Calculated properties

| formula | symmetry | system | method | result | experiment |
|---|---|---|---|---|---|
| GdMg | P4/mmm | - | r2SCAN+rVV10 | volume 27.9 Å³ per atom | GdMg (Pm-3m): volume 27.96 Å³/atom (diffraction) |
| CuRhCl4 | Imma | - | r²SCAN | energy of formation -0.72 eV per atom | - |
| HfZrI6 | Pmn21 | - | r2SCAN+rVV10 | density 5.63 g/cm³; energy above competing phases -3 meV/atom; cohesive energy 3.73 eV/atom | - |
| InReO₄F₂ | P1 | - | r2SCAN+rVV10 | density 6.39 g/cm³; energy above competing phases 18 meV/atom; cohesive energy 5.04 eV/atom | - |
| ordered ZnSiAs₀.₅P₁.₅ | Pc | - | r2SCANh | energy of formation -0.38 eV per atom | - |
| NaAg₆O₈ | Fm3̄m | - | r²SCAN | volume 15.7 Å³ per atom | - |
| Ta₂WC₂ | I4/mmm | - | r²SCAN | energy of formation -0.42 eV per atom | - |
| YCo₁₃ | Fm3̄c | - | r²SCAN | volume 12.3 Å³ per atom | - |
| alpha-GaAsO₄ | - | - | GGA-PBE | density 3.94 g/cm³; energy above competing phases -82 meV/atom; cohesive energy 4.49 eV/atom | density 4.2 g/cm³ (hexagonal) |
| CaV2O6 | C2/m | no spin | r²SCAN | shear modulus 43 GPa; Young's modulus 105 GPa | - |
| RbAg₃Cd(CN)₆ | P312 | - | HSE | calculated least direct gap 3.77 eV | - |
| La₂GeCl₂ | R3̄m | - | r2SCAN+rVV10 | net moment 0.00 μB per atom | - |
| BaSc₂O₄ | Cmcm | - | r²SCAN | net moment 0.00 μB per atom | - |
| SrCaAg | Pnma | - | r²SCAN | volume 34.0 Å³ per atom | - |
| CrVP₂S₆ | C2 | - | HSE | calculated least direct gap 2.23 eV | - |
| CsClO₄ | P2₁/m | - | r2SCAN+rVV10 | density 3.49 g/cm³; cohesive energy 3.06 eV/atom | CsClO4 (orthorhombic, Pnma): density 3.327 g/cm³ (277 K) |